First-principles data

According to LC-ωPBE, a substitutional Pt impurity at the Ag site in 2H-AgAlO2 (site fraction 1/8) has a calculated widest gap in the density of states around EF of 1.627 eV and a calculated E_LUMO − E_HOMO of 0.000 eV. In experiments on AgAlO2 (Pna21), the optical gap is 2.8 eV (give or take 0.1, at an unstated temperature, by diffuse reflectance, on a powder).

At the r2SCAN+rVV10 level, a substitutional Pb impurity at the Ga site in Ca3Ga2P4 in C2/c, monoclinic (12.5% Pb doping) shows a calculated widest gap in the density of states around EF of 0.436 eV and a calculated E_LUMO − E_HOMO of 0.232 eV.

According to revM06, AgFeI4 in I-4, tetragonal (remark: not the ground state; doubtful) has a calculated widest gap in the density of states around EF of 3.527 eV and a calculated E_LUMO − E_HOMO of 3.527 eV.

At the GW (G₀W₀@PBEsol) level, InAlP2 in Cm shows a calculated widest gap in the density of states around EF of 1.945 eV and a calculated E_LUMO − E_HOMO of 1.945 eV. In experiments on In0.5Al0.5P (zincblende random alloy, F-43m), the smallest direct gap is 2.6 eV (film, low-temperature optical absorption).

At the PBEsol0+SOC level, In8Te3Se4S in Pm, monoclinic shows a calculated widest gap in the density of states around EF of 1.508 eV and a calculated E_LUMO − E_HOMO of 1.508 eV.

At the HSE06 level, a substitutional Sn impurity at the Bi site in Ca2AlBiO6 in P21/c, monoclinic (site fraction 1/4) (remark: doubtful) shows a calculated widest gap in the density of states around EF of 2.862 eV.

According to GW (G₀W₀@r2SCAN), a substitutional Nb impurity at the Se site in β-InSe in P63/mmc, hexagonal (site fraction 1/16) (remark: doubtful) has a calculated widest gap in the density of states around EF of 0.318 eV and a calculated E_LUMO − E_HOMO of 0.318 eV. When undoped InSe (P63/mmc) is measured, the band gap is 1.28 eV.

At the TASK level, Ta substituting for W in CaWO4 in C2/c (1 in 4) shows a calculated widest gap in the density of states around EF of 4.826 eV and a calculated E_LUMO − E_HOMO of 0.000 eV.

According to DD-RSH-CAM, Sn2Ge3Si7 in Pm has a calculated widest gap in the density of states around EF of 0.821 eV and a calculated E_LUMO − E_HOMO of 0.821 eV.

According to GW (G₀W₀@r2SCAN), spinel CdRh2O4 has a calculated widest gap in the density of states around EF of 1.853 eV and a calculated E_LUMO − E_HOMO of 1.853 eV.

At the PBE0 level, the neutral Br vacancy (next to 1 I) in KIBr6 in P-1, triclinic (cell size N_atoms = 24) shows a calculated widest gap in the density of states around EF of 2.461 eV, a calculated E_LUMO − E_HOMO of 2.461 eV, a total spin magnetic moment of the cell of 1 μB and a max. atomic spin moment ms of 0.395 μB.

At the OFR2 level, a substitutional La impurity at the Ba site in Ba2PbB6O12 in R-3, rhombohedral (site fraction 1/4) shows a calculated widest gap in the density of states around EF of 3.356 eV and a calculated E_LUMO − E_HOMO of 0.000 eV.

At the HSE06+D3(BJ) level, a substitutional Ge impurity at the Bi site (site 2 of 5) in Bi5SbS4Te5 in Cm, monoclinic (20% Ge doping) shows a calculated widest gap in the density of states around EF of 0.300 eV and a calculated E_LUMO − E_HOMO of 0.000 eV.

At the HSE06 level, O substituting for S in Ag2HgSiS2Se2 in C2 (1 in 8) shows a calculated widest gap in the density of states around EF of 1.192 eV and a calculated E_LUMO − E_HOMO of 1.192 eV.

At the HSE06 level, I substituting for Br (next to 3 Mn) in a sheet of PbMn2Br6 (1 in 18) shows a calculated widest gap in the density of states around EF of 4.154 eV, a calculated E_LUMO − E_HOMO of 4.154 eV, a total spin magnetic moment of the cell of 30 μB and a max. atomic spin moment ms of 4.579 μB.

At the HISS level, a substitutional Cd impurity at the In site in InGaF6 in R-3, rhombohedral (site fraction 1/4) shows a calculated widest gap in the density of states around EF of 6.842 eV, a calculated E_LUMO − E_HOMO of 0.000 eV, a total spin magnetic moment of the cell of 1 μB and a max. atomic spin moment ms of 0.215 μB.